DFT results

Sn3SbO4F3 (space group R3) by SevenNet-l3i5 (machine-learned potential) (remark: without LO-TO splitting) => highest zone-center phonon frequency 677 cm⁻¹
Hf-Zr-Ti-Al compound HfZr3Ti3Al (space group P3m1) by PET-OMAD-S (machine-learned potential) (remark: without LO-TO splitting) => highest zone-center phonon frequency 293 cm⁻¹
antifluorite Mg2Sn (space group Fm-3m) by PET-OMat-S (machine-learned potential) (remark: without LO-TO splitting) => highest zone-center phonon frequency 205 cm⁻¹ [lab value: highest zone-centre phonon 221 cm⁻¹ (antifluorite, ceramic, 300 K, Raman spectroscopy)]
Mn-Ni-Al compound MnNiAl2 (space group P4/mmm) by HSE12 (remark: doubtful; without LO-TO splitting) => highest zone-center phonon frequency 317 cm⁻¹
Sr-Ca-Ag compound SrCa4Ag5 (space group P4/mmm) by PET-OMat-S (machine-learned potential) (remark: without LO-TO splitting) => highest zone-center phonon frequency 169 cm⁻¹
lutetium yttrium aluminum oxide Lu2YAlO6 (space group R-3) by SevenNet-0 (machine-learned potential) (remark: without LO-TO splitting) => highest zone-center phonon frequency 629 cm⁻¹
MgHg4Se2Te3 (space group I-4m2) by SG4 (remark: without LO-TO splitting) => highest zone-center phonon frequency 271 cm⁻¹
niobium gallium silicide Nb2Ga3Si (space group Fddd) by SevenNet-0 (machine-learned potential) (remark: without LO-TO splitting) => highest zone-center phonon frequency 300 cm⁻¹